Calculated properties

monoclinic PtHfS4 [P2/m] by r2SCAN+D3(BJ) => average volume per atom 20.6 Å3/atom
orthorhombic Sb3N5 [Cmcm], +2.4% strain along [001], no Poisson relaxation by PBEsol => mean NN distance 2.068 angstrom, d_min(N–first shell) 2.025 angstrom, longest N bond length in the first coordination shell 2.267 angstrom
Sn3Zn2CdS3Se3 [P31m] by PET-OMAD-S (machine-learned potential) => frequency of the lowest Γ-point optical mode (negative values denote imaginary frequencies) 25.88 1/cm
monoclinic Al4Co [C2/m], pressure: 10 GPa by PBEsol => electronic density of states near the Fermi level (within about 0.2 eV) 0.395 states/eV per atom
ordered MoSe0.5Te1.5, isolated sheet by rSCAN (remark: doubtful) => electron work function 4.60 eV
orthorhombic ordered Sc0.625In0.375N [Pmm2], [010] axis strained uniaxially by +2.4% by PET-OMat-S (machine-learned potential) => average volume per atom 12.2 Å3/atom
Sb2STe2, isolated sheet, strained -1.2% along both in-plane axes by PBE => IP 5.12 eV
orthorhombic ordered AlAs0.75Sb0.25 [Pmm2] by r²SCAN => average volume per atom 24.4 Å3/atom
cubic BiCaLi [F-43m] by LDA => me* 0.49 m_0
ZrSnSSe3 [P3m1], -2.4% biaxial strain in the (0001) plane by r2SCAN+rVV10 => me* 0.42 m_0
rhombohedral Bi3SbS6 [R-3m] by MACE-MPA-0+D3(BJ) (machine-learned potential) => average volume per atom 25.3 Å3/atom
tetragonal ordered Ga0.5Al0.5N [P4/mmm], +1.6% biaxial strain parallel to (001) by PBEsol => a-axis lattice constant 2.974 angstrom, cell length c 4.087 angstrom, ρ 5.729 g/cm3, mean NN distance 2.044 angstrom, d_min(N–first shell) 2.044 angstrom, longest N bond length in the first coordination shell 2.103 angstrom
orthorhombic TiRuHf2O8 [C222] by MACE-MPA-0 (machine-learned potential) => compression modulus 154 GPa
bcc vanadium metal by r²SCAN => average volume per atom 13.3 Å3/atom; vs observed: volume = 13.88 Å³/atom (diffraction)
Sc4AlBN6 [P3m1] by PBEsol => ΔHf -1.32 eV atom⁻¹
monoclinic BiScLi2S4 [C2/m] by MS2 => me* 0.98 m_0
CuRh2O4 [Fd-3m], at 3 GPa by PBEsol (remark: doubtful: the average over energy may be far from the value at the Fermi level itself, and can even change the other way) => electronic density of states near the Fermi level (within about 0.4 eV) 0.640 states/eV per atom, spin polarisation in the vicinity of the Fermi level -26.91 %
monoclinic Nb4Ag2O11 [C2/m] by SevenNet-0+D3(BJ) (machine-learned potential) => ΔHf -2.08 eV atom⁻¹
cubic RuHfSi [F-43m] by MACE-MPA-0 (machine-learned potential) => average volume per atom 18.3 Å3/atom
Mg2CdZn5Se8 [R3m], -1% biaxial strain in the (0001) plane by CHGNet 0.3.0 (machine-learned potential) => ΔE vs. the undeformed cell 0.935 meV per atom, average in-plane stress (σxx + σyy)/2 (tensile > 0) -0.583 GPa
tetragonal AlPtMo6 [P-4m2] by PBE (remark: doubtful: it includes the strain energy of another functional's geometry) => ΔHf -0.14 eV atom⁻¹
δ′-NbN [P63/mmc] by LDA => electronic density of states near the Fermi level (within about 0.2 eV) 0.201 states/eV per atom, mean Fermi velocity ⟨vF⟩ 4.882 10⁵ m/s
anatase (titanium(IV) oxide), [100], [001] shear strain component = +4.5% by PBEsol (remark: without LO-TO splitting) => highest phonon wavenumber at q = 0 (without LO–TO splitting) 626 1/cm; vs observed: unstrained TiO2 (anatase, I41/amd): highest zone-centre phonon = 639 cm⁻¹ (powder, Raman)
orthorhombic ordered W0.5Mo0.5S0.5Te1.5 [Pmc21], +2% biaxial strain parallel to (001) by vdW-DF-cx => directional harmonic mean hole mass ⟨1/mh*⟩⁻¹ 1.258 m_0